Calculated properties

crystal	symmetry	system	theory	remark	result	experiment
In2Al3As2Sb3	Imm2	-	PET-MAD-S 1.6 (machine-learned potential)	-	formation energy from the elements -0.32 eV atom⁻¹	-
Ta5W2	R-3m	-	EAM (force field)	-	V/N 17.3 A^3/atom	-
NbAuAl	Cmcm	-	r2SCAN+D3(BJ)-ATM	-	average DOS within approximately ±0.4 eV of the Fermi level 0.636 states/eV per atom	-
Ra3Sr3S2O4	P-1	-	LC-ωPBE	-	computed energy band gap 8.33 eV	-
Ca6ZrS8	Fm-3m	-	MS-B86bl	-	m_h* (harmonic average over directions) 0.753 m_e	-
YCO3F	P-62m	-	r2SCAN+D3(BJ)-ATM	-	V/N 10.7 A^3/atom	-
CdHfN2	I-42d	-	r2SCAN	without LO-TO splitting	highest Γ-point phonon frequency 771 cm^-1	-
Sc3MnIn2	P4/mmm	-	WC	-	average DOS within approximately ±0.2 eV of the Fermi level 0.800 states/eV per atom; spin polarization near the Fermi level -35.76 %; largest local magnetic moment (spin contribution) 0.963 μ_B	-
Sc2HgIn	Fm-3m	-	SevenNet-0 (machine-learned potential)	without LO-TO splitting	highest Γ-point phonon frequency 142 cm^-1	-
MgYPt4	F-43m	lattice parameters set to MgYNi4 values	HSE06	without LO-TO splitting	highest Γ-point phonon frequency 405 cm^-1	-
NaNbS2	P-6m2	-	PBEsol	-	min. optical phonon freq. at Γ (imag. as negative) 139.7 cm^-1; lattice thermal conductivity at 300 K, averaged over x, y and z 14.73 W m-1 K-1; phonon thermal conductivity κ_ph in the plane normal to c at 300 K 19.69 W m-1 K-1; κ_L along the c axis at 300 K 4.828 W m-1 K-1; mean phonon thermal conductivity κ_ph at 300 K, excluding phonon-isotope scattering 14.80 W m-1 K-1	-
TiSi2C3	I-4m2	-	MVS	-	m_h* (harmonic average over directions) 0.720 m_e	-
CsLiTeBr4Cl2	C2	-	PBEsol	-	electron effective mass 1.49 m_e	-
Cd2Mg2STeSe2	Amm2	-	PBEsol	doubtful	direction-averaged optical dielectric constant 6.140; n_∞ (orientational average) 2.478	-
ordered Cd0.2Zn0.8S	R3m	applied [0001]–[11-20] shear of +3.6%	HSE06	-	computed min. direct gap 2.687 eV; strain-induced change in total energy 2.128 meV per atom; shear component of the stress tensor 0.900 GPa	Cd0.2Zn0.8S (alloy, F-43m): band gap = 3.25 eV (film, 190 nm, optical absorption)
GaAl2P2As	P3m1	uniaxial strain ε = -1% along [11-20]	PBEsol	-	min. optical phonon freq. at Γ (imag. as negative) 65.64 cm^-1; lattice thermal conductivity at 300 K, averaged over x, y and z 38.00 W m-1 K-1; phonon thermal conductivity κ_ph in the plane normal to c at 300 K 42.48 W m-1 K-1; κ_L along the c axis at 300 K 29.04 W m-1 K-1; mean phonon thermal conductivity κ_ph at 300 K, excluding phonon-isotope scattering 38.52 W m-1 K-1	-
TiV4AlC2	P-6m2	-	r2SCAN+SOC	-	average DOS within approximately ±0.2 eV of the Fermi level 0.849 states/eV per atom	-
CdTlSbTe	R3m	-	PET-OMat-S (machine-learned potential)	-	V/N 38.1 A^3/atom	-
Ag2CdGeS2Se2	Fmm2	-	PBEsol	-	min. optical phonon freq. at Γ (imag. as negative) 27.73 cm^-1	-
ordered InP0.5As0.5	R3m	+2% biaxial strain parallel to (0001)	PET-OMat-S (machine-learned potential)	-	V/N 28.8 A^3/atom	-
Mg3Y3Zn2Al	P-62m	-	HSEsol	-	min. optical phonon freq. at Γ (imag. as negative) 99.36 cm^-1	-
L10 NiFe	P4/mmm	(110) biaxial strain, ε_∥ = +1.5%, ε_⊥ = 0	HSE03	without LO-TO splitting	highest Γ-point phonon frequency 247 cm^-1	-
TaNbGe2Si2	Amm2	-	AM05	doubtful: it includes the strain energy of another functional's geometry	formation energy from the elements -0.43 eV atom⁻¹	-
K2Li4BiAs	Pmm2	-	r2SCAN	-	m_h* (harmonic average over directions) 0.308 m_e; highest Γ-point phonon frequency of the simulation cell 428.5 cm^-1; KLi2As–KLi2Bi mixing energy (Pmmn endmembers as reference) 12.44 meV per atom	-